{"formula": "tetragonal scandium zinc germanide ScZn2Ge2", "sg": "I4/mmm, no. 139", "xc": "r2SCAN+rVV10", "electronic DOS in a window of about ±0.2 eV centered on the Fermi energy [states/eV per atom]": 0.307}
{"formula": "rhombohedral lithium manganese oxide Li8MnO6", "sg": "R-3, no. 148", "case": "P = 2.5 GPa", "xc": "DFT (LDA)", "magnetic moment per atom [μ_B/atom]": 0.20}
{"formula": "rhombohedral gold indium antimonide Au2In3Sb", "sg": "R3m, no. 160", "case": "under biaxial strain of -1% in the (0001) plane", "xc": "PET-OMat-S (machine-learned potential)", "volume per atom [Å³/atom]": 25.2}
{"formula": "monoclinic tungsten vanadium silicide W3VSi8", "sg": "C2/m, no. 12", "xc": "LAK", "electronic DOS in a window of about ±0.4 eV centered on the Fermi energy [states/eV per atom]": 0.226}
{"formula": "trigonal TiZrS2Se2", "sg": "P-3m1, no. 164", "xc": "optB88-vdW", "remark": "doubtful: it includes the strain energy of another functional's geometry", "formation energy per atom [eV per atom]": -1.48}
{"formula": "orthorhombic tungsten titanium silicide WTiSi2", "sg": "Pmc21, no. 26", "xc": "PET-OMat-S (machine-learned potential)", "volume per atom [Å³/atom]": 14.5}
{"formula": "tetragonal strontium zinc nitride Sr2ZnN2", "sg": "I4/mmm, no. 139", "case": "under biaxial strain of -1% in the (100) plane", "xc": "DFT (LDA)", "remark": "doubtful", "orientationally averaged effective hole mass (harmonic average) [mₑ]": 0.689}
{"formula": "orthorhombic niobium pentoxide", "sg": "Pmmn, no. 59", "lab value": "Nb2O5 (C2/c): volume = 11.91 Å³/atom (diffraction)", "xc": "DFT-r2SCAN", "volume per atom [Å³/atom]": 14.0}
{"formula": "monoclinic cadmium zinc tungsten oxide CdZnW2O8", "sg": "P2, no. 3", "case": "under biaxial strain of +3% in the (100) plane", "xc": "PET-OMat-S (machine-learned potential)", "energy relative to the unstrained structure [meV per atom]": 13.12, "mean in-plane stress (negative in compression) [GPa]": 5.528}
{"formula": "rhombohedral TiZrCN", "sg": "R3m, no. 160", "xc": "revTPSS", "electronic DOS in a window of about ±0.2 eV centered on the Fermi energy [states/eV per atom]": 0.304, "Fermi velocity averaged over the Fermi surface [10⁵ m/s]": 6.653}
{"formula": "tetragonal lead lanthanum aluminum oxide PbLaAlO4", "sg": "I4mm, no. 107", "xc": "DFT-PBE", "orientationally averaged effective hole mass (harmonic average) [mₑ]": 0.661}
{"formula": "tetragonal Ni-Cu-Al compound Ni2Cu3Al3", "sg": "P4mm, no. 99", "case": "P = 5 GPa", "xc": "DFT-PBE", "electronic DOS in a window of about ±0.2 eV centered on the Fermi energy [states/eV per atom]": 0.387}